## antiperovskite Ca3SnO [Pm-3m]
r2SCAN results
lattice parameter along the a axis: 4.818 Å
crystal density: 3.786 g cm⁻³
mean nearest-neighbor separation: 2.608 Å
d_min(Sn–first shell): 3.407 Å
longest Sn–X distance (X = first-shell neighbor): 3.407 Å
lab value: a = 4.827 Å (single crystal, 295 K, single-crystal X-ray diffraction)

## TaNbCSe2 [C2/m, No. 12]
r²SCAN+D3(BJ) results
lattice parameter along the a axis: 18.21 Å
lattice constant b: 3.319 Å
unit cell dimension c: 5.754 Å
crystal density: 8.522 g cm⁻³
mean nearest-neighbor separation: 2.384 Å
conventional unit-cell parameter β: 95.97 deg

## MgAg2SnSe4 [I-42m, No. 121]
HSE06 results
lattice parameter along the a axis: 5.952 Å
unit cell dimension c: 12.48 Å
crystal density: 5.068 g cm⁻³
mean nearest-neighbor separation: 2.586 Å
d_min(Mg–first shell): 2.608 Å
longest Mg–X distance (X = first-shell neighbor): 2.608 Å

## GeSb2Se4 [R-3m, No. 166], at 1 gigapascals
r²SCAN+rVV10 results
lattice parameter along the a axis: 3.989 Å
unit cell dimension c: 38.21 Å
crystal density: 5.981 g cm⁻³
mean nearest-neighbor separation: 2.783 Å
d_min(Se–first shell): 2.776 Å
longest Se–X distance (X = first-shell neighbor): 2.982 Å

## AgAuSn [F-43m]
r2SCAN results
lattice parameter along the a axis: 6.448 Å
crystal density: 10.49 g cm⁻³
mean nearest-neighbor separation: 2.792 Å

## VNbMoP3 [R3, No. 146], ε_biax = -1.6% in the (0001) plane
r2SCAN results
lattice parameter along the a axis: 5.529 Å
unit cell dimension c: 9.740 Å
crystal density: 6.429 g cm⁻³
mean nearest-neighbor separation: 2.437 Å
d_min(Nb–first shell): 2.462 Å
longest Nb–X distance (X = first-shell neighbor): 2.483 Å

## SnMoS4 [Cm, No. 8], ε_biax = +3% in the (100) plane
rVV10 results
lattice parameter along the a axis: 11.57 Å
lattice constant b: 3.545 Å
unit cell dimension c: 6.615 Å
crystal density: 4.260 g cm⁻³
mean nearest-neighbor separation: 2.472 Å
d_min(Mo–first shell): 2.350 Å

## gallium(II) sulfide [Pnnm, No. 58]
PBEsol results
remark: doubtful
lattice parameter along the a axis: 4.557 Å

## VMoIrRh [Pmmm, No. 47]
r2SCAN results
lattice parameter along the a axis: 3.790 Å
lattice constant b: 3.851 Å
unit cell dimension c: 3.860 Å
crystal density: 13.03 g cm⁻³
mean nearest-neighbor separation: 2.702 Å

## double perovskite MgLa2TiO6
HSE06 results
lattice parameter along the a axis: 5.538 Å
lattice constant b: 5.590 Å
unit cell dimension c: 9.599 Å
crystal density: 6.096 g cm⁻³
mean nearest-neighbor separation: 2.054 Å
conventional unit-cell parameter β: 125.1 deg
lab value: a = 5.564 Å (powder XRD, on the paper's own axes)

## CsYHgBr6 [P312, No. 149], at 2 gigapascals
r2SCAN results
lattice parameter along the a axis: 7.291 Å
unit cell dimension c: 6.986 Å
crystal density: 4.657 g cm⁻³
mean nearest-neighbor separation: 2.857 Å
d_min(Y–first shell): 2.782 Å
longest Y–X distance (X = first-shell neighbor): 2.782 Å

## Mg2Ge3O8 [C2/m, No. 12]
r2SCAN results
lattice parameter along the a axis: 9.916 Å
lattice constant b: 5.691 Å
unit cell dimension c: 4.881 Å
crystal density: 4.876 g cm⁻³
mean nearest-neighbor separation: 1.891 Å
conventional unit-cell parameter β: 102.7 deg

## Ca2BN2Cl [R-3m, No. 166]
r2SCAN results
lattice parameter along the a axis: 3.824 Å
unit cell dimension c: 25.06 Å
crystal density: 2.424 g cm⁻³
mean nearest-neighbor separation: 1.953 Å
lab value: Ca2BN2Cl (orthorhombic): density = 2.5 g/cm³ (from X-ray cell)

## Ba4AsSe2Cl [P2/m, No. 10]
HSE06 results
lattice parameter along the a axis: 8.083 Å
lattice constant b: 4.715 Å
unit cell dimension c: 8.106 Å
crystal density: 4.644 g cm⁻³
mean nearest-neighbor separation: 3.271 Å
conventional unit-cell parameter β: 108.9 deg

## Cu2PbTe3 [Cm, No. 8]
r2SCAN results
lattice parameter along the a axis: 7.557 Å
lattice constant b: 13.29 Å
unit cell dimension c: 4.370 Å
crystal density: 6.665 g cm⁻³
mean nearest-neighbor separation: 2.628 Å
avg. distance from Pb to its 4 NNs: 2.968 Å

## KNa4CuO2Se [P4/mmm, No. 123], uniaxially strained by -1.5% along [001]
r2SCAN results
lattice parameter along the a axis: 4.637 Å
unit cell dimension c: 8.581 Å
crystal density: 2.750 g cm⁻³
mean nearest-neighbor separation: 2.265 Å
d_min(Cu–first shell): 1.772 Å
longest Cu–X distance (X = first-shell neighbor): 1.772 Å